Calculated properties

α-Ta2C (P-3m1), +3% uniaxial strain along [0001]; DFT-r2SCAN; resistivity ρ at 300 K 16.3 μΩ-cm; vs measured: unstrained Ta2C (P-3m1): resistivity 49 μΩ cm (293 K)
hexagonal close-packed Y, -1.5% (11-20) biaxial strain; DFT-r2SCAN; resistivity ρ at 300 K 58.2 μΩ-cm; vs measured: unstrained Y (P63/mmc): resistivity 59.6 μΩ cm (polycrystal, 295 K, handbook value)
body-centered cubic Na, +3.38% shear, axes [110] and [001]; DFT-r2SCAN; resistivity ρ at 300 K 3.0 μΩ-cm; vs measured: unstrained Na (Im-3m): resistivity 4.3 μΩ cm (273 K)
B2 CoAl (Pm-3m); DFT-r2SCAN; resistivity ρ at 300 K 3.5 μΩ-cm; vs measured: resistivity 16.6 μΩ cm
omega-Ti, at 12 GPa; DFT-PBEsol; resistivity ρ at 300 K 39.0 μΩ-cm; vs measured: Ti (α, hcp, P63/mmc) at ambient pressure: resistivity 42 μΩ cm (293 K)
AuZn (Pm-3m), in the unit cell of CuZn; DFT-r2SCAN; resistivity ρ at 300 K 3.0 μΩ-cm
B2 RuAl (Pm-3m), +0.8% uniaxial deformation along [110]; DFT-PBEsol; resistivity ρ at 300 K 6.8 μΩ-cm; vs measured: unstrained RuAl (Pm-3m): resistivity 14.3 μΩ cm (polycrystal, 300 K, van der Pauw)
HfTiSi4 (F222); DFT-PBEsol; resistivity ρ at 300 K 11.8 μΩ-cm
CuAl3 (Cmmm); DFT-PBEsol; resistivity ρ at 300 K 4.8 μΩ-cm
NaCl-type YAs, -4.5% (001) biaxial strain, out-of-plane dimension fixed; DFT-PBEsol; resistivity ρ at 300 K 15.1 μΩ-cm
WVC (I-4m2); DFT-PBEsol; resistivity ρ at 300 K 43.0 μΩ-cm
fluorite-type PtGa2 (Fm-3m); DFT-r2SCAN; resistivity ρ at 300 K 10.9 μΩ-cm; vs measured: resistivity 19.05 μΩ cm (single crystal, 293 K, four-probe)